| crystal | symmetry | system | theory | remark | result | experimental value |
|---|---|---|---|---|---|---|
| Li6Ba8Mg2NF23 | I4/mmm, No. 139 | (1 0 1)-oriented surface | G0W0 from r²SCAN, with the vacuum from r²SCAN | about 1.0 eV more on a face of like energy | E_vac − E_VBM (G0W0, lowest-energy surface) 4.09 eV; depth of the G0W0 quasiparticle conduction band edge below the vacuum level -1.02 eV | - |
| Mg2MnN2 | Immm, No. 71 | - | r²SCAN+rVV10 | - | maximum on-site magnetic moment 2.84 μB; μ0M 0.00 T; energy of the lowest non-ferromagnetic order relative to the ferromagnetic state -66 meV per magnetic atom | - |
| Zn3AsTe2 | P1, No. 1 | - | r²SCAN+rVV10 | - | enthalpy of formation -0.35 eV atom⁻¹ | - |
| ThFe2B2 | Fddd, No. 70 | - | r²SCAN | - | volume 12.7 A^3/atom | - |
| Li2FeAlO4 | P2/m, No. 10 | - | r²SCAN+U | - | enthalpy of formation -2.46 eV atom⁻¹ | - |
| GdCd7Zn8AsTe7Se8 | Cm, No. 8 | (1 0 1)-oriented surface | r²SCAN+rVV10 | - | surface energy 0.47 J/m^2 | - |
| PdAg7 | Fm-3m | - | r²SCAN | - | enthalpy of formation -0.04 eV atom⁻¹ | - |
| Ca3Au4Ga7 | Immm, No. 71 | - | r²SCAN | - | calculated VBM–CBM gap 0.00 eV | - |
| Ru2GaAlSi | I4mm, No. 107 | - | r²SCAN | - | bulk modulus B 212 GPa | - |
| Li11Nb3WO15(O2) | Cm | - | derived from HSE06, and from the study of self-trapping (r²SCAN, with the carrier's self-interaction removed), with any spin-orbit correction | - | calculated Eg (incl. any SOC shift) − STH level depth 2.10 eV | - |
| Co16MoO4(TeO6)4(TeO3)3 | P1, No. 1 | - | r²SCAN+U+rVV10 | - | modulus of rigidity 29 GPa; Young's modulus E 75 GPa | - |
| CsCu4P2 | R-3m, No. 166 | - | r²SCAN | - | theoretical density 5.90 g cm⁻³; ΔE vs. competing phases 12 meV/atom; atomization energy per atom 3.53 eV atom⁻¹; DOS(EF) 0.24 per eV per atom | - |
| LaAuSb | P63/mmc | - | r²SCAN | - | volume 27.1 A^3/atom | volume 26.13 Å³/atom (295 K, diffraction) |
| TiSi9C10 | P-4m2, No. 115 | - | HSE06 | - | calculated VBM–CBM gap 1.89 eV | - |
| CsKAl6O4N4 | C222, No. 21 | - | r²SCAN+rVV10 | - | calculated VBM–CBM gap 4.29 eV | - |
| NaGdAu14Se16 | C2/m, No. 12 | - | r²SCAN+rVV10 | - | enthalpy of formation -0.28 eV atom⁻¹ | - |